Calculated properties

MgCd4Se5 [I-4] was studied in DFT (LDA), where its formation enthalpy equals -0.69 eV atom⁻¹.
Within DFT-PBEsol, Ru4CoPt3Al8 [I4/mmm] is found to have a formation enthalpy of -0.87 eV atom⁻¹.
Within Stillinger-Weber (force field), Hg2Cd3Se3Te2 [Cm] is found to have a K0 of 48 GPa.
WIrCu [I4mm] was studied in r²SCAN+rVV10, where its density of states N(E) averaged over approximately EF ± 0.2 eV equals 0.600 states/eV per atom and its mean Fermi velocity ⟨vF⟩ equals 2.997 10⁵ m/s.
Within r²SCAN+rVV10, Pb3CdSe4 [Amm2] is found to have an onset of the high-absorption region (α ≥ 10/μm) of 1.734 eV, a reflectance R at λ = 589 nm of 46.94 %, a 589 nm refractive index of 4.848, a 193 nm refractive index of 1.038 and an extinction coefficient at 193 nm of 1.720.
As measured, unstrained AgSc (Pm-3m) has a volume of 19.86 Å³/atom (diffraction). CsCl-type AgSc (+1% biaxial strain in the (001) plane) was studied in DFT-PBEsol, where its mean atomic volume equals 19.5 Å^3/atom.
Within WC, CsTiSe2 [C2/c] (-1% biaxial strain in the (100) plane) is found to have a net spin moment of 0.25 μ_B/atom.
V2Se3 [P-31c] (on the lattice of Cr2Se3) was studied in hybrid DFT (HSE06), where its highest spin magnetic moment among all atomic sites equals 2.052 μ_B.
Within DFT (r2SCAN), In2Al5P4As3 [R3m] is found to have a unit-cell parameter a of 4.008 Å, a unit-cell edge length c of 69.17 Å, a calculated density of 3.692 g/cm3 and a mean NN distance of 2.433 Å.
Within MS-PBEl, ZrTiPd2 [P4/mmm] is found to have a density of states N(E) averaged over approximately EF ± 0.2 eV of 0.818 states/eV per atom and a mean Fermi velocity ⟨vF⟩ of 4.090 10⁵ m/s.
Pt4Ni3 [R3] (spins ferromagnetic) was studied in rVV10, where its formation enthalpy equals -0.04 eV atom⁻¹.
Y6FeO12 [R-3] was studied in hybrid DFT (HSE06), where its calculated energy gap equals 0.00 eV.